DFT results

| crystal | symmetry | system | method | remark | result | lab value |
|---|---|---|---|---|---|---|
| (110)-oriented face-centered cubic Co surface | - | 7.5-Å-thick slab | LDA | - | density of states within about 0.2 eV of the Fermi energy 1.161 states/eV per atom; near-EF spin polarization -74.15 %; maximum atom-resolved spin moment 1.831 μB | - |
| (100)-oriented orthorhombic MnSeO3 surface | #62 | 6.0-Å-thick slab | r²SCAN | not the ground state | nearest-neighbor distance averaged over all atoms 1.793 angstrom; distance between the top and bottom atomic planes of the slab 4.907 angstrom; separation of the closest pair of atoms 1.709 angstrom | - |
| TaWS2Te2 | Cm | - | r2SCAN+rVV10 | - | density of states within about 0.2 eV of the Fermi energy 0.567 states/eV per atom | - |
| beta1-NiZn | P4/mmm | neutral Zn vacancy, 32-atom cell, Zn-rich | PET-OMat-S (machine-learned potential) | - | defect formation energy 1.98 eV | - |
| (001)-oriented rock-salt MgS surface | #225 | 10.4-Å-thick slab | RPBE+D3 | - | IP 5.50 eV | - |
| (001)-oriented tetragonal Hf3C2N surface | #139 | 20.6-Å-thick slab | AM05 | - | surface energy per unit area 2.04 J m⁻² | - |
| hexagonal WN | #187 | - | GGA-PBE | - | formation energy from the elements -0.07 eV per atom | formation enthalpy -24.5 kJ/mol, or -0.127 eV/atom (δ, WC-type, 298 K) |
| cubic FeAl | #221 | Sn at the Al position, substituted fraction x = 1/16 | GGA-PBE | - | density of states within about 0.4 eV of the Fermi energy 1.067 states/eV per atom; near-EF spin polarization -60.79 %; total spin magnetic moment of the cell 10.06 μB; maximum atom-resolved spin moment 0.875 μB | - |
| (11-20)-oriented trigonal PtNiCuAl2 surface | #156 | 8.1-Å-thick slab | GGA-PBEsol | - | density of states within about 0.2 eV of the Fermi energy 0.534 states/eV per atom | - |
| (100)-oriented monoclinic Ba2CaB2O6 surface | #12 | 8.4-Å-thick slab | GGA-PBEsol | - | IP 4.21 eV | - |
| hexagonal Ta3NbC4 | #187 | Cl at the C position (next to 5 Ta), substituted fraction x = 1/16 | r²SCAN | - | ΔE_sub 3.08 eV | - |
| tetragonal K2MgH4 | #139 | Eu at the K position, doped at 1 in 18, biaxially strained by +3.6% in the (001) plane | GGA-PBEsol | doubtful | total spin magnetic moment of the cell 7.376 μB; maximum atom-resolved spin moment 6.614 μB | - |
| (11-20)-oriented trigonal CuInSSe surface | #156 | 4.0-Å-thick slab | GGA-PBE | doubtful: it includes the strain energy of another functional's geometry | surface energy per unit area 0.20 J m⁻² | - |
| tetragonal KLaTi2O6 | #121 | - | LDA | - | calculated bandgap 1.76 eV | - |
| Ga2SeS | P3m1 | neutral Se vacancy (site 1 of 2), 32-atom cell, from the pure elements | PBE+D3 | doubtful: it includes the strain energy of another functional's geometry | defect formation energy 2.62 eV | - |
| Mo3Re | P4/mmm | Ta substituting for Mo (next to 8 Mo), 16.7% Ta | r²SCAN | - | density of states within about 0.4 eV of the Fermi energy 0.651 states/eV per atom | - |
| cubic Li2O | #225 | - | GGA-PBE | - | static dielectric constant 7.6 | static permittivity 8.1 (single crystal, 298 K) |
| (11-20)-oriented trigonal Mg3SSe2 surface | #156 | 8.3-Å-thick slab | r²SCAN | - | calculated Eg^dir 3.532 eV | - |
| monoclinic BiSb3S2Te4 | #8 | - | HSE06@PBE | - | calculated Eg^dir 0.687 eV | - |
| cubic TaNb3C4 | #221 | - | GGA-PBE | - | calculated density 9.367 g/cc; nearest-neighbor distance averaged over all atoms 2.241 angstrom; unit-cell edge length a 4.481 angstrom; average distance between Ta and its 6 nearest neighbours 2.241 angstrom; average distance between Nb and its 6 nearest neighbours 2.241 angstrom | - |
| monoclinic ZrTaN2 | #12 | - | GGA-PBEsol | - | density of states within about 0.2 eV of the Fermi energy 0.323 states/eV per atom | - |
| orthorhombic Ti2SiGe | #47 | neutral Si vacancy, 32 atoms per supercell, pure elements as reference | GGA-PBE | - | defect formation energy 1.84 eV | - |
| (001)-oriented zeta-Fe2N-type W2C surface | - | 5.2-Å-thick slab | AM05 | - | work function Φ 3.76 eV | W2C (phase not stated): work function 3.8 eV |
| (010)-oriented orthorhombic MgZn2O3 surface | #44 | 9.7-Å-thick slab | HSE06@PBE | - | calculated Eg^dir 3.526 eV | MgZn2O3 (alloy, P63mc): band gap 3.99 eV (film, optical transmission) |